According to GGA-PBE, GaAl$_{3}$Sb$_{4}$ (R3m) ((0001) in-plane biaxial strain of +0.75%) has an E$_{strained}$ − E$_{unstrained}$ of 1.111 meV/atom and a mean in-plane normal stress in the tension-positive convention of 0.796 GPa.
At the RPBE level, GaAlN$_{2}$ (P3m1) shows an average volume per atom of 11.7 Å3/atom.
According to GGA-PBE, SrHgPI (Pmm2) (in the unit cell of SrHgPBr) has an average distance from each atom to its closest neighbor of 2.806 angstrom and an avg. NN distance at the I site (6 neighbors) of 3.353 angstrom.
At the HSE level, WMoS4 (P-6m2) (at 1.5 GPa) shows a calculated VBM–CBM gap of 1.24 eV. Experimentally, WMoS4 (alloy, P63/mmc) at ambient pressure has a band gap of 1.4 eV (photoluminescence at ambient conditions).
According to GGA-PBEsol, HgZnS2 (Cm) (-3% uniaxial strain along [010]) has an average volume per atom of 21.9 Å3/atom.
According to vdW-DF-cx, Pb3SnNb2O9 (P4/mmm) has a density of states N(E) averaged over approximately E$_{F}$ ± 0.4 eV of 0.293 states/eV per atom.
At the rSCAN level, BaPbHfZrO6 (Pmmm) (+2% uniaxial strain along [010]) (remark: doubtful) shows a hole effective mass (harmonic mean over directions) of 1.540 m0.
At the r2SCAN+D4 level, zincblende zinc(II) sulfide (remark: without LO-TO splitting) shows an ω$_{max}$(Γ) of 276 cm^-1. In the lab, it shows a highest zone-centre phonon of 277.5 cm⁻¹ (16 K, Raman scattering).
At the GGA-PBE level, CdZnSeTe (R3m) shows a min. optical phonon freq. at Γ (imag. as negative) of 39.04 cm^-1.
According to GGA-PBEsol, Cs$_{4}$HfZrI$_{12}$ (R-3m) ((10-10) in-plane biaxial strain of +1%) has a lattice parameter along the a axis of 8.140 angstrom, a lattice constant c of 40.29 angstrom, a crystal density of 4.968 g/cm³, an average distance from each atom to its closest neighbor of 3.112 angstrom, a minimum first-shell distance around I of 2.827 angstrom and a maximum distance from I to its first-shell neighbors of 2.850 angstrom.
At the GGA-PBEsol level, molybdenum diarsenide (MoAs$_{2}$) (Pa-3) shows a crystal density of 6.894 g/cm³, an average distance from each atom to its closest neighbor of 2.532 angstrom, a lattice parameter along the a axis of 6.187 angstrom and a minimum Mo–neighbor distance d$_{min}$ of 2.581 angstrom.
At the WC level, Co$_{2}$Al$_{5}$ (P6$_{3}$/mmc) ((0001) in-plane biaxial strain of +2.4%, no out-of-plane cell relaxation) shows a density of states N(E) averaged over approximately E$_{F}$ ± 0.4 eV of 0.299 states/eV per atom.
According to DFT-LDA, vanadyl molybdate (VMoO$_{5}$) (P4/n) (applied [001]–[110] shear of +2.4%) has a net spin moment of 0.10 μB per atom.
At the GGA-PBEsol level, trimolybdenum phosphide (Mo$_{3}$P) (I-42m) ((001) in-plane biaxial strain of -3.6%) shows an average volume per atom of 13.7 Å3/atom. Experiment gives unstrained Mo3P (I-42m) a volume of 14.46 Å³/atom (173 K, diffraction).
According to GGA-PBE, a sheet of TiSnS2Se2 (+1% biaxial strain in its plane) has a work function φ of 5.84 eV.
At the DFT-LDA level, NbCoCu (Imma) ((001) in-plane biaxial strain of -0.8%) shows a net spin moment of 0.00 μB per atom.